When CuGaO2 (R-3m) is measured, the volume is 11.32 Å³/atom (diffraction). Calculations on 2H-CuGaO2 in P63/mmc with DFT-PBEsol yield a volume of 10.9 Å³/atom.
Calculations on orthorhombic Ge1 Li1 Rh2 in Immm with DFT-PBEsol yield a volume of 12.4 Å³/atom.
Calculations on tetragonal Ti2 W1 in I4/mmm (-3% biaxial strain in the (001) plane) with EAM (force field) (remark: doubtful: it relaxed to a cell whose proportions differ from the given one's by over 8%) yield a volume of 17.6 Å³/atom.
Calculations on cubic Rh1 Te1 Y1 in F-43m with rSCAN yield a volume of 22.9 Å³/atom.
Calculations on tetragonal Au3 Hf2 Rh1 in P4mm with DFT-r2SCAN yield a volume of 17.8 Å³/atom.
With SCAN, we obtain for tetragonal Br4 Cs2 Pd1 in I4/mmm a volume of 42.3 Å³/atom.
With PET-OMat-S (machine-learned potential), we obtain for rhombohedral Ni1 Pt1 Ru1 Si3 in R3m a volume of 15.0 Å³/atom.
Calculations on NiAlGe in F-43m (+0.8% uniaxial strain along [110]) with SevenNet-l3i5 (machine-learned potential) yield a volume of 15.0 Å³/atom.
With DFT-r2SCAN, we obtain for rhombohedral C7 Si1 in R3m a volume of 6.8 Å³/atom.
With DFT-r2SCAN, we obtain for tetragonal La1 Mo5 in P4/mmm a volume of 18.2 Å³/atom.
With DFT-PBEsol, we obtain for cubic Cs1 H6 Ir1 K1 Rb1 in F-43m a volume of 16.2 Å³/atom.
With MACE-MPA-0 (machine-learned potential), we obtain for LaMgAuAg in R3m a volume of 24.1 Å³/atom.
With PET-OMAD-S (machine-learned potential), we obtain for hexagonal As1 Cs4 P1 Rb2 in P-6m2 a volume of 42.9 Å³/atom.
Calculations on rhombohedral Hf1 Mo1 P3 Ta1 in R3 with PET-OMAD-S (machine-learned potential) yield a volume of 15.6 Å³/atom.
Calculations on hexagonal F6 Th1 Tl2 in P-62m with SevenNet-l3i5 (machine-learned potential) yield a volume of 18.3 Å³/atom.
With DFT-PBEsol, we obtain for orthorhombic Ag1 Mg1 Pd1 Pt1 in Pmmm a volume of 15.5 Å³/atom.